Q: What does DFT (PBE) give for the (001) surface of monoclinic strontium chromate(VI) (SrCrO4) (P21/c) (3.4 Å slab) (remark: doubtful: it includes the strain energy of another functional's geometry)?
A: The surface energy σ is 0.27 J/m².

Task: estimate the DFT (PBEsol) result for antiperovskite Ti3TlC.
Answer: a 4.209 Å
When it is measured, a = 4.209 Å (cubic antiperovskite).

Task: estimate the DFT (PBEsol) result for a rhombohedral Ti4C3N(11-20) slab (R-3m) (6.0 Å slab).
Answer: work function φ 3.59 eV

Q: What does SevenNet-l3i5 (machine-learned potential) give for a NaCl-type hafnium(IV) carbide(110) slab (4.9 Å slab)?
A: The surface energy σ is 3.30 J/m².
Experiment gives HfC (phase not stated) a mean surface energy of 1.825 J/m² (1773 K, multiphase equilibrium).

Q: What does PBE+D3(BJ) give for an isolated sheet of monoclinic MoReS4 (Pm) (1-layer-thick film)?
A: The work function φ is 4.47 eV.

Q: What does DFT (PBE) give for orthorhombic Hf2TaNb2N5 (Imm2)?
A: The formation energy from the elements is -1.30 eV atom⁻¹.

Task: estimate the r2SCAN meta-GGA result for a sheet of PtS2 (under +2% of biaxial strain in its plane).
Answer: EA 4.68 eV

Task: estimate the DFT (PBEsol) result for tetragonal Cd6SnSb (P4/mmm).
Answer: formation energy from the elements 0.08 eV atom⁻¹

Q: What does DFT-LDA give for a sheet of 2H-WS2 (P63/mmc) (1 layer)?
A: The valence band maximum below the vacuum level is 5.94 eV.
Experiment gives WS2 (R3m) an ionisation energy of 5.74 eV (film, 1 layer).

Task: estimate the DFT (PBE) result for the (001) surface of Fe2Ni3 (Immm) (12.7 Å film).
Answer: surface energy σ 2.33 J/m²

Q: What does PET-OMat-S (machine-learned potential) give for a neutral C-on-B antisite in BC2N (Pmm2) (32-atom cell, from the pure elements)?
A: The defect formation energy is 1.81 eV.

Q: What does DFT (PBE) give for a face-centered cubic cobalt metal(110) slab (6.2 Å slab)?
A: The surface energy σ is 2.45 J/m².
In the lab, Co (Fm-3m) shows a mean surface energy of 2.282 J/m² (high temperature, near melting point).

Q: What does DFT-LDA give for Zn substituting for Al (ZnAl) (site 2 of 2) in monoclinic InGaAl2O6 (Cm) (substitution level 1/6) (remark: doubtful)?
A: The total spin moment m_s of the cell is 0.000 Bohr magnetons and the largest local magnetic moment (spin contribution) is 0.000 Bohr magnetons.

Q: What does DFT (PBE) give for an orthorhombic GeSiO4(110) slab (C2221) (15.0 Å slab)?
A: The EA is 4.04 eV.

Q: What does DFT (PBE) give for a neutral Ga vacancy (VGa) (site 2 of 2) in monoclinic LiCdGa2 (P2/m) (24-site supercell, all Δμ = 0 relative to the elemental phases) (remark: doubtful: it includes the strain energy of another functional's geometry)?
A: The defect formation energy is 0.39 eV.

Q: What does Stillinger-Weber (force field) give for rhombohedral ZnCd3Te3Se (R3m)?
A: The shear modulus (VRH average) is 22.15 GPa, the aggregate Young's modulus Y (VRH) is 57.56 GPa, the highest Γ-point phonon frequency of the simulation cell is 278.2 cm⁻¹ and the mixing energy relative to ZnCd3Te4 and ZnCd3Se4 in the P-43m structure is 10.15 meV/atom.